Li5CuCl6 [C2/m]; DFT (LDA); mean electron effective mass 0.51 m_e
RbLiTa2O6 [Fm-3m]; DFT-PBE; volume 12.9 Å³/atom
W2TiVO8 [Pmmm]; DFT-PBE (remark: doubtful); lattice constant a 2.826 Å; lattice constant b 6.696 Å; lattice constant c 6.896 Å; density 7.566 g/cm³; mean distance to the nearest neighbour 1.976 Å; longest distance from V to its first shell of neighbours 1.983 Å
LaAlO3 [I4/mcm]; DFT-PBEsol; calculated band gap 3.46 eV; vs experiment: LaAlO3 (perovskite): band gap 5.6 eV (d-state bandgap)
NaAuRe2O8 [I-4], at 4.5 GPa; BLYP (remark: doubtful); hole mass (harmonic mean over directions) 3.958 m_e
TiCrN2 [P3m1]; r²SCAN+rVV10; net magnetic moment 0.69 μB/atom
WS3 [P6/mmm]; rVV10; density of states within about 0.4 eV of the Fermi level 0.540 states/eV per atom
Ge2As2Te5 [P-3m1], -3.6% biaxial strain in the (0001) plane; DFT-PBE; calculated band gap 0.00 eV
FePt3 [P4/mmm], +2.25% biaxial strain in the (001) plane; DFT-PBEsol; volume 14.6 Å³/atom; vs experiment: unstrained FePt3 (Pm-3m): volume 14.42 Å³/atom (diffraction)
Ta2Nb3P5 [P-6m2]; PET-OMat-S (machine-learned potential); formation energy -0.96 eV/atom
TlIn2 [P6/mmm]; DFT-PBE; volume 29.1 Å³/atom
TaMoN2 [Imm2]; optB88-vdW; formation energy -1.16 eV/atom
TaWMoS6, free-standing 2D crystal, +1.2% biaxial strain in its plane; rev-vdW-DF2; density of states within about 0.2 eV of the Fermi level 0.275 states/eV per atom
γ′-NbCo3; DFT-PBE; lowest optical phonon at the zone centre (negative if imaginary) 184.0 cm⁻¹
marcasite-type RuSb2, -0.75% biaxial strain in the (100) plane; DFT-PBEsol; longest distance from Ru to its first shell of neighbours 2.642 Å; strain normal to the (100) plane 0.542 %
AlInP2 [P4/mmm]; DFT (r2SCAN); density 4.548 g/cm³; mean distance to the nearest neighbour 2.645 Å; lattice constant a 3.749 Å; lattice constant c 5.291 Å; mean distance from the Al site to its 6 nearest neighbours 2.649 Å
NbMo2 [P-3m1]; DFT-PBEsol; bulk modulus 249 GPa
ZrTiO4 [P21/m]; DFT-PBE; calculated band gap 3.10 eV; vs experiment: ZrTiO4 (alloy, Pbcn): band gap 3.65 eV (diffuse reflectance at room temperature)
Bi2Te2Se, sheet, +1% biaxial strain in its plane; HSE06@PBE (remark: doubtful); ionization energy 6.25 eV
Mn3BPO7 [Cm]; PBE+U; formation energy -2.51 eV/atom
hcp Ti; DFT (r2SCAN); bulk modulus 118 GPa; vs experiment: bulk modulus 105.1 GPa (300 K)
tetragonal MgF2, -2.4% biaxial strain in the (001) plane; DFT-PBEsol; lowest optical phonon at the zone centre (negative if imaginary) 62.12 cm⁻¹; mean electronic relative permittivity 2.009; long-wavelength refractive index (mean over directions) 1.417; birefringence (extraordinary less ordinary index) 0.018; vs experiment: unstrained MgF2 (P42/mnm): refractive index 1.38 (at 500 nm), size of the birefringence 0.012 (single crystal, green light, optically positive); unstrained MgF2 (rutile, P42/mnm): electronic permittivity 1.9
rhombohedral double perovskite Ba2BiTaO6; HSE06@PBE; calculated band gap 3.76 eV; vs experiment: Ba2BiTaO6 (R-3): band gap 3.2 eV (film, 40 nm, optical absorption)
PbSiO3 [Pm-3m], +1.6% biaxial strain in the (111) plane, other dimensions held; GLLB-SC; hole mass (harmonic mean over directions) 0.642 m_e
Ba2FeMoO6 [P4/mmm], P4/mmm order with 67% unlike pairs; DFT-PBEsol; volume 13.0 Å³/atom; vs experiment: Ba2FeMoO6 (Fm-3m): volume 13.13 Å³/atom (diffraction)
alpha-cristobalite SiO2; Vashishta (force field); elastic Debye temperature 438.8 K; vs experiment: Debye temperature 475 K (α-cristobalite, calorimetric, low-temperature limit, approximate)
W2Pt [Fm-3m]; DFT (r2SCAN); density 16.86 g/cm³; mean distance to the nearest neighbour 2.621 Å; lattice constant a 6.052 Å; mean distance from the Pt site to its 8 nearest neighbours 2.621 Å
CoNiSi4 [C2/m]; DFT (LDA); density of states within about 0.4 eV of the Fermi level 0.203 states/eV per atom
TiNb3Ru4 [P4/mmm], -3.6% biaxial strain in the (001) plane, other dimensions held; DFT-PBEsol; density of states within about 0.2 eV of the Fermi level 1.067 states/eV per atom
AgCuAl3 [P2/m]; DFT (LDA); density of states within about 0.2 eV of the Fermi level 0.273 states/eV per atom
FeCo2Pt [Pmmm]; DFT-PBEsol; volume 12.0 Å³/atom
CuAgGa2Se4 [I-4]; B3LYP; calculated smallest direct gap 1.584 eV